Calculated properties

With phonons alone in PBEsol, at 300 K, we obtain for PdLiH2 [#123] a mean free path of electrons at 300 K of 18.9 nm. With r2SCAN meta-GGA, we obtain for HfTa15O35 [P1] (wavelength: 633, thickness: 10) a contrast of the reflectance between polarisations at 633 nm of 30 points, a mean absorption of a small sphere in water from 400 to 700 nm of 8.9 μm² per μm³, a mean absorption of a small sphere in water from 700 to 1350 nm of 31.1 μm² per μm³ and a mean ε2 of the transitions between bands from 800 to 2500 nm of 1.3. With r2SCAN+rVV10, we obtain for TiLi2S3 [#70] a density of 2.71 g/cm³, an energy above competing phases of -38 meV/atom and a cohesive energy of 4.46 eV/atom. Calculations on Zn2CuLi3Te3Se [#36] with HSE06 hybrid DFT yield a magnetic moment of 0.0 μB per atom. Calculations on Ruddlesden-Popper distrontium titanate with r2SCAN with independent particles and HSE06's gap, where absorption reaches 1 per μm (remark: by direct transitions alone, 0.32 eV above the indirect gap) yield a photon energy at which absorption reaches 1 per μm of 3.84 eV. With r2SCAN meta-GGA, we obtain for DyPd2In [Fm-3m] a volume of 19 Å³ per atom. In experiments on it, the volume is 18.97 Å³/atom (diffraction). With r2SCAN meta-GGA, we obtain for PdTh2 [#140] a volume of 27 Å³ per atom. In the lab, it shows a volume of 26.48 Å³/atom (diffraction). With r2SCAN meta-GGA, we obtain for sodium orthophosphate [#161] a volume of 13 Å³ per atom.